First-principles data

* MgPbCl2Br2 in Cm: DFT (LDA) calculated bandgap energy 2.9 eV
* Sc5InN6 in Cmmm, -2% biaxial strain in the (001) plane: DFT-PBEsol calculated bandgap energy 0.2 eV
* Ta4WZr2C7 in Cm, on the lattice of Ta4WTi2C7: DFT-PBE calculated bandgap energy 0.0 eV
* hexagonal GaP, uniaxial [11-20] strain of +1.6%: PBE0@PBE calculated bandgap energy 2.6 eV; vs measured: GaP (wurtzite, P63mc): band gap 2.13 eV (nanostructure, 4 K)
* K4HgAs2 in R-3m: DFT-r2SCAN calculated bandgap energy 1.1 eV
* PtSb2 in Pa-3, in the PtBi2 lattice: HSE06+D3(BJ)-ATM calculated bandgap energy 0.0 eV; vs measured: unstrained PtSb2 (Pa-3): band gap 0.11 eV (single crystal, thermal gap, resistivity)
* Ga2AlN3 in I-4m2: HSE06@PBE calculated bandgap energy 3.8 eV; vs measured: Ga2AlN3 (alloy, P63mc): band gap 4.09 eV (film, photoluminescence peak)
* Ta2Si in P-3m1: DFT-PBE calculated bandgap energy 0.0 eV; vs measured: Ta2Si (I4/mcm): band gap 0 eV (metallic, no gap)
* Hf2Zr3CN4 in R-3m, +0.5% biaxial strain in the (0001) plane: DFT-PBEsol calculated bandgap energy 0.0 eV
* MoCr3O8 in Pm: RPBE calculated bandgap energy 0.0 eV
* BaMgFeH6 in F-43m: DFT-HSE06 calculated bandgap energy 3.2 eV
* ordered Al1.5Ga0.5S3 in R3: GW (G₀W₀@PBE) calculated bandgap energy 2.8 eV
* Na3MoF6 in Fm-3m, under 15 GPa pressure: DFT-PBEsol calculated bandgap energy 0.7 eV
* WMoS3Se in P3m1, biaxially strained by +1% in the (0001) plane: PBE+D3(BJ) calculated bandgap energy 0.7 eV
* AlB2N3 in Imm2: GW (G₀W₀@PBEsol) calculated bandgap energy 4.5 eV
* Cs2IBr in Fm-3m: HSE06@PBE calculated bandgap energy 5.3 eV
* Co3NiSi8 in C2/m, +1% uniaxial strain along [100]: DFT-PBE calculated bandgap energy 0.0 eV
* InAlPAs in P3m1: DFT-HSE06 calculated bandgap energy 1.5 eV
* rocksalt ZnO: r²SCAN+D3(BJ) calculated bandgap energy 1.6 eV; vs measured: ZnO (hexagonal): band gap 3.3 eV (4 K, direct)
* brookite TiO2, uniaxial [001] strain of -2%: DFT-HSE06 calculated bandgap energy 3.8 eV; vs measured: unstrained TiO2 (brookite, Pbca): band gap 3.2 eV (approximate)
* YScN2 in P4/mmm: DFT-HSE06 calculated bandgap energy 0.9 eV
* Sn2Sb2Se5 in Cm, uniaxial [100] strain of -1%: DFT-r2SCAN calculated bandgap energy 0.0 eV
* YBiCr2O6 in R3, biaxially strained by +3.6% in the (0001) plane: WC calculated bandgap energy 0.9 eV
* Ga4P2SbAs in Cm, +2.4% biaxial strain in the (001) plane: PBE0@PBE calculated bandgap energy 1.4 eV
* Au2SO4, isolated sheet: r²SCAN+SOC calculated bandgap energy 2.0 eV
* AgInTe2 in P-4m2: MS2 (remark: doubtful: so small a gap may close between the k-points) calculated bandgap energy 0.0 eV; vs measured: AgInTe2 (chalcopyrite, I-42d): band gap 0.96 eV
* GeC in P3m1: HSE06@PBE calculated bandgap energy 2.7 eV
* Bi4GeTe7 in P-3m1: r²SCAN+rVV10 calculated bandgap energy 0.8 eV; vs measured: band gap 0.22 eV (0 K, intrinsic conductivity against temperature)
* FeSi-type RuSi in P213: DFT-r2SCAN calculated bandgap energy 0.3 eV; vs measured: band gap 0.26 eV (electrical transport)
* AlPO4 in I-4: HSE06@PBE calculated bandgap energy 7.7 eV; vs measured: AlPO4 (phase not stated): optical gap 8.1 eV
* Co5Cu3 in P-6m2, +2.4% biaxial strain parallel to (0001), zero out-of-plane strain: AM05 calculated bandgap energy 0.0 eV
* GaAl5P6 in Cm: DFT (LDA) calculated bandgap energy 1.5 eV